DFT results

A two-dimensional structure of ZrSSe [P2/m, no. 10] (3 ML) was studied in r2SCAN+D3(BJ), where its computed band gap equals 0.8 eV. As measured, bulk ZrSSe (alloy, P-3m1) has a band gap of 1.32 eV (optical absorption).
A (311)-oriented surface of fcc Ir (3.5-Å-thick slab) was studied in r2SCAN meta-GGA, where its computed band gap equals 0.0 eV. Experimentally, bulk Ir (Fm-3m) has a band gap of 0 eV (a metal, no gap).
Within WC, the (010) surface of La6Co2N [C2/m] (3.8 Å film) is found to have a computed band gap of 0.0 eV.
Within HSE12, a (001)-oriented surface of TlZnCl3 [C2/m, no. 12] (14.6-Å-thick slab) (remark: doubtful: the cell may not be fully relaxed) is found to have a computed band gap of 5.6 eV.
A (11-20)-oriented film of CaNiSi2 (~8 Å thick, indexed on the ordered crystal's axes, outermost Ca replaced by Sr) was studied in HSE06 hybrid DFT, where its computed band gap equals 0.0 eV.
A (100)-oriented film of NiAu2In (thickness ≈ 8 Å, indexed as {110} in the underlying tetragonal cell, Al substituted for the outermost In) was studied in r2SCAN meta-GGA, where its computed band gap equals 0.0 eV.
Within HSE12, a (010)-oriented surface of TlHfS2F [P2_1/m, no. 11] (7.3-Å-thick slab) is found to have a computed band gap of 3.5 eV.
Within SCAN, CdZnGe2As4 [I-4, no. 82] is found to have a computed band gap of 0.1 eV.
A (11-20)-oriented surface of GaAl3BAs5 [R3m, no. 160] (3.9-Å-thick slab) was studied in HSE06 hybrid DFT, where its computed band gap equals 2.3 eV.
Within HSE12, a two-dimensional structure of Mg2VI6 [P-31m, no. 162] (2 ML) is found to have a computed band gap of 4.5 eV.
PtSCl2 [P-1, no. 2] was studied in DD-RSH-CAM, where its computed band gap equals 3.5 eV.
Within HSE12s, a (110)-oriented surface of RhNi4 [I4/mmm, no. 139] (3.6-Å-thick slab) is found to have a computed band gap of 0.0 eV.
A (0001)-oriented surface of rhombohedral NdOF (13.0-Å-thick slab) was studied in HSE06 hybrid DFT (remark: doubtful), where its computed band gap equals 5.1 eV.
A (001)-oriented surface of Ti2NbGe6 [C222, no. 21] (20.2-Å-thick slab) was studied in HSE06 hybrid DFT, where its computed band gap equals 0.0 eV.
SrPtF6 [R-3m, no. 166] was studied in HSE06 hybrid DFT, where its computed band gap equals 4.8 eV.
A (100)-oriented surface of CaLa2Ru [C2/m, no. 12] (18.8-Å-thick slab) was studied in r2SCAN+SOC, where its computed band gap equals 0.0 eV.
Within B1WC, Zn4HgSeTe4 [P1, no. 1] is found to have a computed band gap of 1.5 eV.
A (110) film of In2Te (about 12 Å thick) was studied in DFT-LDA, where its computed band gap equals 0.0 eV.
Ta3NbN4O4 [Cm, no. 8] was studied in mBJ, where its computed band gap equals 2.9 eV.
A sheet of WSTe [P63mc] (2 layers) was studied in HSE06@PBE, where its computed band gap equals 0.6 eV.
Within HSE06 hybrid DFT, a (110)-oriented film of WIr3Co2 (~8 Å thick, indexed on the ordered crystal's axes, outermost Co replaced by Ni) is found to have a computed band gap of 0.0 eV.
RbLiCdTe2 [I-4m2] was studied in DD-RSH-CAM, where its computed band gap equals 2.8 eV.
Fe2Ni3Pt4 [Fmm2, no. 42] was studied in PBEsol+DMFT, where its computed band gap equals 0.0 eV.
Within HSE06 hybrid DFT, the (100) surface of Ba4GaO [Pmn21] (10.6 Å film) is found to have a computed band gap of 0.0 eV.